Computed values

Task: estimate the SCAN+rVV10 result for A15 Ta₃Au (Pm3̄n) (uniaxial strain ∥ [001]: +1%, transverse dimensions constant).
Answer: density of states within about 0.2 eV of the Fermi level 1.365 states/eV per atom, energy relative to the unstrained cell 2.021 meV/atom and uniaxial stress, positive in tension 4.169 GPa

Task: estimate the r2SCAN meta-GGA result for Rb₂AgRhH₆ (P3̄m1) (ε_biax = -4.5% in the (0001) plane).
Answer: lattice constant a 5.699 Å, lattice constant c 5.312 Å, density 4.309 g/cm³, mean distance to the nearest neighbour 1.965 Å, shortest distance from H to its first shell of neighbours 1.669 Å and longest distance from H to its first shell of neighbours 1.669 Å

In the lab, unstrained AlSb (F-43m) shows a highest zone-centre phonon of 319 cm⁻¹ (infrared reststrahlen reflectivity).
Task: estimate the r2SCAN meta-GGA result for AlSb (F-43m) (-1% uniaxial strain along [110]) (remark: without LO-TO splitting).
Answer: highest zone-center phonon 318 cm-1

Q: What does DFT-LDA give for NaAlSnPbO₆ (R3) (remark: doubtful: it includes the strain energy of another functional's geometry)?
A: The energy of mixing from NaAlPb2O6 and NaAlSn2O6 in the R3 structure is -6.948 meV/atom.